Calculated properties

Calculations on LiCaGa (P6̄m2, hexagonal) with PET-OMat-S (machine-learned potential) yield an elastic constant C44 of 15.48 GPa, a Poisson's ratio (Hill average) of 0.268, a longitudinal speed of sound in a polycrystal of 4.083 km/s, a transverse speed of sound in a polycrystal of 2.298 km/s and an elastic Debye temperature of 265.6 K.
With PET-OMat-S (machine-learned potential), we obtain for MoPb₂ (P6₂22, hexagonal) an elastic constant C44 of 39.44 GPa, a Poisson's ratio (Hill average) of 0.337, a longitudinal speed of sound in a polycrystal of 3.311 km/s, a transverse speed of sound in a polycrystal of 1.643 km/s and an elastic Debye temperature of 194.3 K.
Calculations on InAl₂P₃ (P3m1, trigonal) with PET-OMat-S (machine-learned potential) yield an elastic constant C44 of 35.72 GPa, a Poisson's ratio (Hill average) of 0.269, a Vickers hardness (empirical estimate) of 6.072 GPa, a longitudinal speed of sound in a polycrystal of 6.301 km/s, a transverse speed of sound in a polycrystal of 3.542 km/s and an elastic Debye temperature of 415.1 K.
Experiment gives ZnO (P63mc) a Poisson's ratio of 0.345 (isotropic average of measured elastic constants). Experiment gives ZnO (hexagonal, point group 6mm, P63mc) a longitudinal speed of sound of 6400 m/s (single crystal, extensional mode). Experiment gives ZnO (wurtzite, P63mc) a Debye temperature of 416 K (calorimetric, low-temperature limit). Experiment gives ZnO (zincite, P63mc) a transverse speed of sound of 2.95 km/s. With rigid-ion Morse (force field), we obtain for body-centered tetragonal zinc oxide an elastic constant C44 of 34.83 GPa, a Poisson's ratio (Hill average) of 0.401, a longitudinal speed of sound in a polycrystal of 5.631 km/s, a transverse speed of sound in a polycrystal of 2.285 km/s and an elastic Debye temperature of 335.1 K.